Computed values

Measurements on AgCa (Cmcm) find a formation enthalpy of -56 kJ/mol, or -0.2902 eV/atom (alpha-TlI type, solution calorimetry). At the optB88-vdW level, AgCa (Cmcm) shows a formation energy of -0.41 eV atom⁻¹.

At the PBEsol+D3(BJ) level, Si2Se3S (C2) shows a mixing enthalpy with respect to I-42d SiS2 and I-42d SiSe2 of 4.506 meV/atom.

At the HSE06 hybrid DFT level, MgHgSe2 (I-42d) (+1% uniaxial strain along [001]) shows a calculated lowest direct bandgap of 1.656 eV, a ΔE vs. the undeformed cell of 0.248 meV/atom and a uniaxial stress (tension positive) of 0.290 GPa.

At the r²SCAN+D3(BJ)-ATM level, Cs4AuAgAs2 (C2/m) (remark: without LO-TO splitting) shows an ω_max(Γ) of 213 cm^-1.

At the PET-OMat-S (machine-learned potential) level, Ta2Cr2C3 (C2/m) shows a min. optical phonon freq. at Γ (imag. as negative) of 134.1 cm^-1.

According to DFT (PBEsol), Pd2Zr3Hf (P4mm) has a min. optical phonon freq. at Γ (imag. as negative) of 71.67 cm^-1.

In the lab, unstrained MgGeP2 (sphalerite, F-43m) shows a band gap of 2.0 eV. According to DFT-LDA, chalcopyrite MgGeP2 (uniaxial [001] strain of +1.6%) has a calculated lowest direct bandgap of 1.372 eV.

At the PET-OMAD-S (machine-learned potential) level, Hf6CNO (P312) (uniaxial [1-100] strain of -4.5%) shows a ΔE vs. the undeformed cell of 25.93 meV/atom and a uniaxial stress (tension positive) of -12.31 GPa.

According to DD-RSH-CAM, AlCd2AgTe4 (I-42m) (+1.5% isotropic strain within the (001) plane) has a calculated lowest direct bandgap of 1.907 eV.

At the r2SCAN meta-GGA level, K5H4Br (Immm) shows a min. optical phonon freq. at Γ (imag. as negative) of 12.06 cm^-1, an average high-frequency dielectric constant of 2.538 and a mean long-wavelength refractive index of 1.593.

At the r2SCAN meta-GGA level, GaAl3N2As2 (Amm2) shows an a of 3.581 angstrom, a lattice constant b of 7.065 angstrom, a unit cell dimension c of 10.01 angstrom, a density of 4.309 g cm⁻³, an average nearest-neighbor distance of 2.086 angstrom and an average nearest-neighbor distance around N (CN = 4) of 2.016 angstrom.

At the DFT (PBEsol) level, Al7As6Sb (R3m) shows a directional harmonic mean hole mass ⟨1/mh*⟩⁻¹ of 0.284 m0, a polycrystalline shear modulus in the Voigt-Reuss-Hill approximation of 37.50 GPa, an E_Hill of 95.16 GPa, an elastic stiffness coefficient c11 of 125.4 GPa and an elastic stiffness coefficient c12 of 43.27 GPa.